Simulation summary

crystal & symmetry & system & theory & remark & result & lab value \\
\hline
CdZnTe$_2$ & #160 & - & HSE06 & - & theoretical smallest direct gap 1.632 eV & - \\
AlB2-type CrB2 & P6/mmm & - & PBEsol & - & volume 7.4 Å³/atom & volume = 7.82 Å³/atom (diffraction) \\
Ca$_2$Ge$_4$AsP$_3$ & #6 & applied [010]–[001] shear of +2.25% & r2SCAN+rVV10 & - & lowest optical phonon at the zone centre (negative if imaginary) 72.38 cm⁻¹ & - \\
Na4Au2PAs & Amm2 & - & PET-OMat-S (machine-learned potential) & without LO-TO splitting & highest zone-center phonon 316 cm-1 & - \\
Pb3MgS2Se2 & R3m & - & HSE06 & - & theoretical band gap 0.69 eV & - \\
Cd3Zn4S6Se & R3m & - & PBEsol & - & elastic constant C13 45.37 GPa; elastic constant C33 122.3 GPa; elastic constant C44 21.12 GPa; Poisson's ratio (Hill average) 0.338; longitudinal speed of sound in a polycrystal 4.608 km/s; transverse speed of sound in a polycrystal 2.279 km/s & - \\
ZrTi2MoGe2 & P4mm & - & HSE06 & - & theoretical band gap 0.00 eV & - \\
RbNa$_2$CuO$_2$ & #139 & - & PBEsol & - & electron effective mass 0.69 m_e & - \\
MnRh2Al & Fm-3m & - & r2SCAN & - & density 8.810 g/cm³; mean distance to the nearest neighbour 2.602 Å; lattice constant a 6.009 Å; mean distance from the Rh site to its 8 nearest neighbours 2.602 Å & a = 6.022 Å (L2_1 Heusler) \\
CuPt3 & Pmmm & - & r2SCAN & - & density 18.53 g/cm³; mean distance to the nearest neighbour 2.688 Å; lattice constant a 2.749 Å; lattice constant b 3.885 Å; lattice constant c 5.444 Å; mean distance from the Cu site to its 12 nearest neighbours 2.728 Å & - \\
cubic perovskite strontium metasilicate & - & uniaxial strain ε = -1.6% along [110] & HSE06 & - & theoretical band gap 4.74 eV & - \\
Nb$_6$Cu$_5$Rh & #12 & - & HSE06 & - & theoretical band gap 0.00 eV & - \\
Ga$_2$Al$_3$N$_5$ & #160 & - & LDA & doubtful & electron effective mass 0.25 m_e & - \\
CaAg$_2$GaGe & #107 & at the lattice parameters of SrAg$_2$GaGe & PBEsol & - & lowest optical phonon at the zone centre (negative if imaginary) 42.18 cm⁻¹ & - \\
K$_3$Ga$_3$SeS$_2$Te$_3$ & #1 & - & r2SCAN+D3(BJ) & - & volume 27.8 Å³/atom & - \\
full-Heusler Co$_2$FeAl & - & -3.6% [001] uniaxial strain, lateral dimensions fixed & PBEsol & without LO-TO splitting & highest zone-center phonon 388 cm-1 & - \\